Within HSE06+D3, C4Cl4S3 (P-1) (+0.75% biaxial strain in the (001) plane) is found to have a calculated energy band gap of 3.2 eV.
K$_{3}$Na$_{2}$AuO$_{2}$Te (P$\bar{4}$m2) was studied in r2SCAN+D4, where its calculated energy band gap equals 1.8 eV.
HgSnSeTe (P6$_{3}$mc) (pressure: 3 GPa) was studied in rev-vdW-DF2, where its calculated energy band gap equals 0.0 eV.
Within vdW-DF-cx, ordered Ta$_{0.5}$Nb$_{0.5}$S$_{2}$ (P1) is found to have a calculated energy band gap of 0.0 eV.
In experiments on CuAlTe2 (I-42d), the band gap is 2.06 eV (approximate). chalcopyrite CuAlTe$_{2}$ was studied in B3LYP, where its calculated energy band gap equals 2.5 eV.
ScMnAu$_{2}$ (P4/mmm) (in the ScMnPt$_{2}$ lattice) was studied in LDA, where its calculated energy band gap equals 0.0 eV.
Within HSE12s, MgTi$_{3}$Ir$_{2}$NiIn$_{2}$ (Amm2) is found to have a calculated energy band gap of 0.0 eV.
As measured, unstrained UNi2In (MnCu2Al type, Fm-3m) has a band gap of 0 eV (a metal, no gap). Within HISS, UNi2In (Fm-3m) (+3.6% biaxial strain in the (001) plane) is found to have a calculated energy band gap of 0.0 eV.
LuVNO (P4/mmm) (+3% biaxial strain in the (001) plane) was studied in HSE06, where its calculated energy band gap equals 2.1 eV.
SnBi$_{2}$ZrO$_{6}$ (R3) (sheared by +4.5% between the [0001] and [1$\bar{1}$00] axes) was studied in HSE06, where its calculated energy band gap equals 2.6 eV.
Al$_{7}$N$_{2}$P$_{5}$ (I$\bar{4}$m2) (in the Ga$_{7}$N$_{2}$P$_{5}$ lattice) was studied in LAK, where its calculated energy band gap equals 1.7 eV.
Within HSE06, ordered In$_{0.5}$Ga$_{1.5}$Al$_{2}$NP$_{3}$ (Cm) is found to have a calculated energy band gap of 0.0 eV.
ScTaS$_{4}$ (P2/m) (+0.8% equibiaxial strain in (100)) was studied in HISS+SOC, where its calculated energy band gap equals 1.2 eV.
C$_{16}$H$_{6}$Cl$_{2}$N$_{4}$ (P2$_{1}$/c) (pressure: 3 GPa) was studied in rVV10, where its calculated energy band gap equals 1.2 eV.
Within GW (G₀W₀@HSE06), Pb2ZrSnO6 (P4/mmm) is found to have a calculated energy band gap of 3.4 eV.
Experiment gives unstrained NiMoO4 (P2/c) a band gap of 1.7 eV (polycrystal, 295 K, optical reflectance edge). wolframite-type NiMoO4 (P2/c) (+1.6% uniaxial strain along [010]) was studied in M06-SX, where its calculated energy band gap equals 3.9 eV.
Ru$_{3}$Pt$_{2}$Ag (Cm) (-0.5% equibiaxial strain in (001)) was studied in r²SCAN, where its calculated energy band gap equals 0.0 eV.
Within TASK, PbSbSe2I (C2/m) is found to have a calculated energy band gap of 1.5 eV.
KAuCdS$_{2}$ (P2/c) (ε_[100] = -0.5%, uniaxial) was studied in HSE06, where its calculated energy band gap equals 3.0 eV.
Within PBEsol, Pt$_{6}$Ag$_{2}$Zn (Fmmm) (+2.4% equibiaxial strain in (001)) is found to have a calculated energy band gap of 0.0 eV.
As measured, CaTiO3 (orthorhombic, Pnma) has a band gap of 3.6 eV. Within HSE06, cubic perovskite CaTiO$_{3}$ is found to have a calculated energy band gap of 3.4 eV.
Zr$_{2}$TiCo$_{3}$Cu$_{6}$ (Fmmm) (-1.6% equibiaxial strain in (001)) was studied in HSE06, where its calculated energy band gap equals 0.0 eV.
Within revPBE0, Cd2Hg2SeTe3 (P1) is found to have a calculated energy band gap of 1.0 eV.
Mn$_{6}$CO$_{2}$ (P$\bar{3}$1m) (pressure: 10 GPa) was studied in HSE06, where its calculated energy band gap equals 0.0 eV.
C10H7F2N3O (P-1) (at 2 GPa) was studied in HSE06+D3, where its calculated energy band gap equals 4.1 eV.
Within PBEsol0, CO$_{2}$ (P4$_{2}$/mnm) (pressure: 1.5 GPa) is found to have a calculated energy band gap of 9.1 eV.
ordered Mg$_{0.6}$Cd$_{0.4}$S (R3m) was studied in LAK, where its calculated energy band gap equals 2.7 eV.
Within PBEsol, CaTeO3 (P21/c) is found to have a calculated energy band gap of 3.4 eV.
Within rVV10, C$_{7}$H$_{5}$NO$_{5}$ (P$\bar{1}$) (+0.75% equibiaxial strain in (001)) is found to have a calculated energy band gap of 2.3 eV.
TaPt$_{6}$Pb (P4/mmm) was studied in LAK, where its calculated energy band gap equals 0.0 eV.
Within HSE06, Ti4CuNi (P4/mmm) (at 4 GPa) is found to have a calculated energy band gap of 0.0 eV.
Within QSGW, PbZrO$_{3}$ (Amm2) (sheared by +3% between the [100] and [010] axes) is found to have a calculated energy band gap of 4.4 eV.